DFT results

[PET-OMat-S (machine-learned potential)] hexagonal FeGe (No. 191), (10-10)-oriented surface, 10.0 Å slab: specific surface energy = 1.46 J m⁻²
[DFT (PBEsol)] M'-YTaO4 (No. 13): length of lattice vector a = 5.105 Å, b lattice parameter = 5.422 Å, cell parameter along the c axis = 5.287 Å [experiment: a = 5.109, c = 5.296 Å (powder, synchrotron X-ray diffraction, on the paper's own axes)]
[PET-MAD-S 1.6+D3(BJ) (machine-learned potential)] SiSSe (P3m1), sheet, 5 layers: cleavage energy = 0.41 J m⁻²
[r2SCAN meta-GGA] Ta3Sb (No. 223): near-Fermi-level density of states (DOS, window half-width ≈ 0.4 eV) = 0.424 states/eV per atom
[r2SCAN+rVV10] tetragonal SnO, two-dimensional (2D) nanosheet, 1 ML: cleavage energy = 0.50 J m⁻²
[r2SCAN meta-GGA] GeCr2SiSe6 (R3), sheet, 1 layer: magnetization M = 0.60 μ_B/atom
[r2SCAN+D3(BJ)] trigonal Se: highest Gamma-point phonon wavenumber of the calculated cell = 252.0 cm⁻¹
[DFT-LDA] Co2Pd (No. 164), Ga-on-Co substitution, substitution level 1/18: near-Fermi-level density of states (DOS, window half-width ≈ 0.4 eV) = 1.077 states/eV per atom, spin polarization around the Fermi energy = -46.19 %, net magnetic moment of the simulation cell (spin only) = 29.28 μB, maximum site-projected spin moment = 1.654 μB
[r2SCAN+rVV10] ZrSSe (No. 164), two-dimensional (2D) nanosheet, 1 ML: theoretical smallest valence-to-conduction band gap at the same k-point = 1.444 eV
[PET-MAD-S 1.6+D3(BJ) (machine-learned potential)] Sb7AsS12 (No. 6): ΔHf = -0.36 eV per atom
[PET-OMat-S (machine-learned potential)] ordered HgTe0.25S0.75 (No. 215): vt (polycrystal) = 1.424 km/s, θD from elastic constants = 154.4 K
[DFT (PBEsol)] B1 LaSb, Ca-on-La substitution, substitution level 1/16: length of lattice vector a = 6.447 Å, mean dopant–neighbour distance over the 6 closest atoms = 3.227 Å, change in average atomic volume = -0.202 %
[MACE-MPA-0 (machine-learned potential)] willemite-II Si3N4 (No. 220), neutral interstitial H atom, N-rich environment, 28 atoms per supercell: defect formation energy = 0.29 eV
[PET-OMAD-S (machine-learned potential)] ordered ZnSe0.5Te0.5 (No. 156), (11-20)-oriented surface, 8.4 Å slab: specific surface energy = 0.26 J m⁻²
[PET-OMat-S (machine-learned potential)] RbAgHfTe3 (No. 11), (010)-oriented surface, 8.3 Å slab: specific surface energy = 0.20 J m⁻²
[DFT (PBE)] ordered Mg0.5Zn0.5O (No. 156), N-on-O substitution (next to 3 Mg and 1 Zn), substitution level 1/18: theoretical largest gap near EF = 1.467 eV, theoretical energy of the lowest unoccupied state relative to the highest occupied state = 0.000 eV [experiment: Mg0.5Zn0.5O (alloy): band gap 4.5 eV (film)]